crystal	space group	case	method	result	lab value
CaCN2	R-3m	-	a photodiode's simulation (drift-diffusion, with HSE06's gap and AMSET on r²SCAN's bands)	bandwidth (BW) as a photodiode 2.36 GHz; bandwidth-efficiency product 2.36 GHz; photodiode saturation current density 124.75 A/cm²; QE at 193 nm 100 %	-
Mo2CdC	P63/mmc	-	r²SCAN	calculated bandgap 0.00 eV	-
Sc3Ni4Si4 (scandium nickel silicide)	Immm	-	r²SCAN with the coupling to phonons	r2SCAN electronic specific heat coefficient γ, including any spin-orbit correction 13.46 mJ/(mol K²)	-
Nb6TlTe3S5	P-6	-	r²SCAN+rVV10	magnetization M 0.00 Bohr magnetons per atom	-
MgAg2SiTe4	I-4	-	HSE	calculated Eg (direct) 1.75 eV	-
K3Bi2B3O9	P21/c	-	r²SCANh	optical permittivity ε_opt 2.99; lowest Γ-point optical vibrational wavenumber 29 cm-1; ω_max(Γ) with LO–TO splitting 1369 cm-1	-
hexagonal Al2BaO4	P63	-	HSE	calculated Eg (direct) 5.90 eV	optical gap 6.5 eV (roughly, at 10 K, by ultraviolet excitation spectroscopy, on a powder)
Pd4Se (palladium selenide)	P-421c	-	r²SCAN	formation energy from the elements -0.17 eV/atom	-
ScSbSe3	R3m	-	a fit to the RPA's screening (on r²SCAN's bands)	range-separation parameter of the model dielectric function 1.22 Å⁻¹	-
BaCa3Ti4O12 (barium calcium titanium oxide)	P4/mmm	-	r²SCANh	calculated bandgap 3.07 eV	-
Sr3Nd4O9 (strontium neodymium oxide)	Cc	-	r²SCAN+rVV10	formation energy from the elements -3.41 eV/atom	-
Y-Ni-Ir compound Y2Ni3Ir	R-3m	(11-26) facet, spin-restricted	GGA-PBEsol	E_vac − EF 3.64 eV	-
Zr4Co4Ge7 (zirconium cobalt germanide)	I4/mmm	-	GGA-PBEsol	magnetization M 0.00 Bohr magnetons per atom	-
Cd4TeSe3	Pmm2	-	HSE	calculated Eg (direct) 1.28 eV	-
AlAgSeS	Cc	-	AMSET without the carriers' screening of phonons (r²SCAN's bands fitted to HSE06's, with spin-orbit coupling)	n-type carrier mobility at 600 K computed with AMSET 85 cm2/V·s; (S²σ)_max (n-type, T = 600 K, AMSET) 4.4 μW/(cm K²); thermoelectric power from AMSET for 10¹⁹ electrons/cm³ at 600 K -197 μV K⁻¹; maximum n-type thermoelectric figure of merit at 600 K for an assumed κL 0.22; electron mobility μe at 600 K along the second-highest-mobility axis (AMSET) 84 cm2/V·s; polar optical phonon scattering rate of electrons in the pure crystal at 600 K 85.4 per ps	-
K2C2O4	Pbam	(101) facet	r²SCAN+rVV10	surface energy γ 0.37 J/m2	-
B1 YN	-	-	r²SCAN	crystallographic density Dx 5.83 g/cc; formation energy with respect to competing phases -334 meV per atom; E_coh 6.41 eV/atom	density 5.9 g/cm³, cohesive energy 1197 kJ/mol (heats of formation)
Mg2GeO4	Pnma	(100) surface	r²SCAN+rVV10	valence band maximum below the vacuum level 5.93 eV	-
Zr4Ni3Rh	Pmm2	(111) surface, no spin	r²SCAN	surface energy γ 1.77 J/m2	-
InS	P63/mmc	-	a thermal average over PBEsol's bands (fitted to HSE06's)	conductivity effective mass of holes from the HSE06 band structure 0.479 m₀	-
pyrite-type CdSe2	Pa-3	temperature: 600, carriers: electrons, doping: 19	strained cells' stresses (r²SCAN+rVV10)	longitudinal elastic stiffness given to AMSET 91 GPa	-
Fe-Pt compound Fe2Pt	I41/amd	(116) facet	r²SCAN	E_vac − EF 4.90 eV	-
Co-Ni compound Co7Ni6	R-3m	-	r²SCAN	formation energy from the elements 0.14 eV/atom	-
InNb2C MAX phase	P63/mmc	-	r²SCAN	r2SCAN square-wire resistivity ρ (w = 8 nm, T = 300 K, any SOC correction included) 32.7 μΩ·cm; Drude momentum relaxation time of electrons at 300 K in r2SCAN, with any spin-orbit coupling correction included 11.3 fs; r2SCAN Ziman electron-phonon resistivity at 77 K, SOC-corrected where applicable 2.82 μΩ·cm; plasma energy ħω_p calculated with r2SCAN, including any SOC shift 4.24 eV; r2SCAN phonon-limited temperature coefficient of resistivity α at 300 K with any correction for spin-orbit coupling 0.402 % per K; resistivity along the most resistive direction divided by that along the least resistive (r²SCAN, any spin-orbit correction included) 2.03	-